Simulation summary

When Al₂PAs (space group R3m) is calculated with GFN1-xTB (tight binding), the mean atomic volume is 21.4 A^3/atom.

We ran GGA-PBE on the (110) surface of tetragonal SrC2 (space group I4/mmm) (14.6 Å film) and found that its surface energy per unit area is 0.34 J m-2.

We ran rev-vdW-DF2 on a neutral Se vacancy in WMoS2Se2 (space group P-6m2) (24-atom cell, from the pure elements) and found that its defect formation enthalpy ΔH_f is 2.72 eV.

We ran GGA-PBE on N substituting for C (next to 3 Si and 1 W) in WSiC2 (space group P3m1) (1 in 16) and found that its a-axis lattice constant is 3.091 Å, its lattice parameter c is 11.22 Å, its average distance from the dopant site to its 4 nearest neighbors is 1.952 Å and its volume change per atom is -0.794 %.

We ran DFT-LDA on SnGe₃ (space group P3m1) and found that its density of electronic states g(E) within roughly 0.4 eV on either side of the Fermi level is 0.103 states/eV per atom.

As measured, PtO2 (P63mc) has a = 3.1, c = 8.32 Å (powder). As measured, PtO2 (P-3m1) has a density of 10.2 g/cm³. We ran PBE+D3(BJ) on PtO2 (space group P63mc) and found that its a-axis lattice constant is 3.145 Å, its lattice parameter c is 8.442 Å, its ρ is 10.43 g/cm3, its mean nearest-neighbour (NN) spacing is 2.045 Å and its average interlayer spacing is 4.221 Å.

When the (100) surface of TaNbRu₂ (space group P2/m) (t_film = 4.5 Å) is calculated with GGA-PBEsol, the density of electronic states g(E) within roughly 0.2 eV on either side of the Fermi level is 0.828 states/eV per atom.

We ran GGA-PBE on the (001) surface of YSc2N3 (space group Cmcm) (9.3 Å film) and found that its electron affinity is 3.01 eV.

When nitrogen incorporated on the oxygen sublattice in SrSnCO (space group P3m1) (1 out of 9) is calculated with GGA-PBEsol, the a-axis lattice constant is 3.749 Å, the lattice parameter c is 6.154 Å, the average distance from the dopant site to its 4 nearest neighbors is 2.265 Å and the volume change per atom is 0.443 %.

When an atomically thin sheet of HfZrSe₃Te (space group Pm) (1 layer thick) is calculated with DFT-LDA (remark: doubtful), the density of electronic states g(E) within roughly 0.2 eV on either side of the Fermi level is 0.140 states/eV per atom.

We ran PBE+D3(BJ) on an atomically thin sheet of 2H-PbI₂ (1 layer thick) and found that its valence band maximum below the vacuum level is 6.33 eV.

When a neutral tungsten vacancy in NbWS₄ (space group P6̄m2) (24 atoms per supercell) is calculated with PBE+D3(BJ), the avg. 1NN radial relaxation around the defect (+ outward, − inward) is 0.037 Å and the maximum host-atom displacement is 0.084 Å.

When the (11-20) surface of GaBNSb (space group R3m) (5.2 Å film) is calculated with GGA-PBEsol, the work function is 4.55 eV.

We ran rev-vdW-DF2 on Bi₃SbTe₆ (space group Pm) (remark: doubtful: the gap is so narrow that the bands may be inverted) and found that its electron effective mass is 0.08 m0.

When Be₃Zn₃Se₃Te₂S (space group P31m) is calculated with GGA-PBE, the electron effective mass is 0.46 m0.

We ran GGA-PBEsol on GaAlNAs (space group P3m1) and found that its a-axis lattice constant is 3.563 Å and its lattice parameter c is 5.996 Å.